Simulation summary

crystal	symmetry	case	theory	remark	calculated E_g [eV]	observed
Ni4ZnO5 (100) surface	#12	8.5 Å film	HSE06 hybrid DFT	not the ground state; doubtful	0.38	-
Sb2SSe2	#12	-	HISS	-	0.46	Sb2SSe2 (alloy, Pnma): band gap = 1.25 eV (nanostructure, optical absorption)